First-principles data

Formula & Space group & Case & Functional & Remark & Result & measured \\
\hline
cubic CoFe intermetallic & Pm-3m & (110)-oriented surface, 4.0 Å thick & HSE12s & - & net spin moment 2.51 Bohr magnetons per atom & - \\
rhombohedral HgZn2S3 (mercury zinc sulfide) & R3m & - & WC & - & orientationally averaged effective hole mass (harmonic average) 0.323 m₀ & - \\
hexagonal ZrPtAl intermetallic & P-62m & - & DFT (PBEsol) & - & density of states within about 0.4 eV of the Fermi energy 0.605 states/eV per atom & - \\
orthorhombic Sc5Sb4Bi & Immm & substitutional Sn impurity at the Sb site (Sn(Sb)) (site 2 of 2), doped with 25% tin & DFT (PBEsol) & - & density of states within about 0.4 eV of the Fermi energy 0.356 states/eV per atom & - \\
(100) orthorhombic Sb4SeTe5 surface & Imm2 & 6.5 Å thick & DFT (r2SCAN) & - & density of states within about 0.2 eV of the Fermi energy 0.386 states/eV per atom & - \\
orthorhombic Ni2VP3 (nickel vanadium phosphide) & Pmc2_1 & - & DFT (PBEsol) & - & formation energy per atom -0.67 eV atom⁻¹ & - \\
rhombohedral ScZnGaO4 (scandium zinc gallium oxide) & R3m & substitutional P impurity at the O site (P(O)) (next to 3 Sc and 1 Zn), site fraction 1/16 & B3LYP & - & calculated width of the largest electronic gap close to E_F 1.214 eV; calculated E_LUMO − E_HOMO 0.000 eV; total spin moment per cell 1 Bohr magnetons; maximum spin magnetic moment on a single atom 0.359 Bohr magnetons & - \\
monoclinic CdHgZn8Se6Te4 & C2 & - & Stillinger-Weber (force field) & - & speed of sound (shear waves, polycrystal) 2.175 km/s; Debye characteristic temperature from elastic data 244.8 K & - \\
Ti2MoCo6Ni3 & R3m & - & DFT (r2SCAN) & - & density of states within about 0.4 eV of the Fermi energy 0.853 states/eV per atom & - \\
NbCrN & P4/nmm & Pb substituting for Nb, 1 in 8 & DFT (PBEsol) & - & density of states within about 0.4 eV of the Fermi energy 0.484 states/eV per atom & - \\
orthorhombic La2Rh2Au intermetallic & Cmmm & - & hybrid DFT (HSE06) & doubtful: it includes the strain energy of another functional's geometry & formation energy per atom -0.86 eV atom⁻¹ & - \\
orthorhombic SrIrIn2 intermetallic & Cmcm & - & SCAN+rVV10 & doubtful: it includes the strain energy of another functional's geometry & formation energy per atom -0.53 eV atom⁻¹ & - \\
tetragonal YNbSi (yttrium niobium silicide) & P4/nmm & (100)-oriented surface, 11.9 Å thick & DFT (r2SCAN) & - & density of states within about 0.2 eV of the Fermi energy 0.916 states/eV per atom & - \\
ZrSn3Se8 & P2/m & Al substituting for Sn (site 1 of 2), 1 in 9 & r2SCAN+D3(BJ) & - & density of states within about 0.4 eV of the Fermi energy 0.388 states/eV per atom & - \\
orthorhombic Pb3O4 (lead oxide) & Pbam & - & DFT (r2SCAN) & - & volume 17.0 Å³ per atom & Pb3O4 (P42/mbc): volume = 18.20 Å³/atom (293 K, diffraction) \\
La5Ru2Ga & Fmmm & Ca substituting for La (site 1 of 3), 1 in 20 & rev-vdW-DF2 & doubtful: it includes the strain energy of another functional's geometry & substitutional energy 0.15 eV & - \\